| Formula | Space group | Case | Theory | Result | experimental value |
|---|---|---|---|---|---|
| La4PdCu2Si3HCl | R3m | - | PBEsol | density 6.23 g cm⁻³; energy relative to the most stable decomposition products 4 meV/atom; density of states at the Fermi level 0.46 per eV per atom | - |
| Zr4PdCuGe4P2S2 | P-4m2 | (001) surface | the study of adsorption in HSE06 (starting from r²SCAN's structures) | H adsorption energy (HSE06) 0.96 eV; ΔE_ads(CO) at the HSE06 level -0.39 eV; atomic hydrogen adsorption energy minus CO adsorption energy with the HSE06 hybrid functional 1.34 eV | - |
| Heusler Pd2MnSb | - | (111) surface | r2SCAN | workfunction 4.87 eV | - |
| CsTaSe3 | Cmc2_1 | - | r2SCAN | ε_∞ (r2SCAN) 6.72 | - |
| ordered In0.25Al0.75N | Pmn2_1 | (010) surface | r2SCAN | valence band maximum below the vacuum level 5.35 eV | - |
| Fe4BeGeB2 | I4/mcm | (001) surface, slab: large | r2SCAN | r²SCAN adsorption energy of COOH -1.38 eV; r²SCAN adsorption energy of HCOO -1.61 eV; E_ads(COOH) − E_ads(HCOO) (r2SCAN) 0.23 eV | - |
| BaSiN2 | Cmce | - | evGW0 from r²SCAN | evGW0 direct band gap 4.94 eV | band gap 4.1 eV (powder, diffuse reflectance) |
| CuBeAl2GeAs3S2 | C222 | - | r2SCAN | K_0 81 GPa | - |
| Cs4Ta2Ni3Zn2As7 | P-4m2 | - | r²SCAN+rVV10 | exfoliation energy (E_exf) 9.8 meV/Å^2 | - |
| FeRuIrGe | F-43m | (111) surface | r2SCAN | specific surface energy 2.09 J m-2 | - |
| Ba2SiS4 | P21/m | - | r²SCAN+rVV10 | density 3.84 g cm⁻³; energy relative to the most stable decomposition products -40 meV/atom; atomization energy per atom 5.00 eV/atom | Ba2SiS4 (orthorhombic, Pnma): density 3.936 g/cm³ (single crystal, X-ray density) |
| YPO4 | P21/c | - | PBEsol ΔSCF, scaled to measurement | estimated E_abs (Ce³⁺, lowest 4f→5d) 4.48 eV | - |
| AlNbCl8 | C2/c | - | r²SCAN+rVV10 | magnetic moment 0.00 μB/atom | - |
| W3TeS5 | Cm | - | DD-RSH-CAM with spin-orbit coupling | calculated energy by which the lowest direct gap exceeds the band gap with the DD-RSH-CAM functional 0.23 eV | - |
| W2Sb4O13 | P1 | - | r²SCAN+U | K_0 65 GPa | - |
| Pr2TiN3 | C2/c | - | r2SCAN | volume 15.6 Å³/atom | - |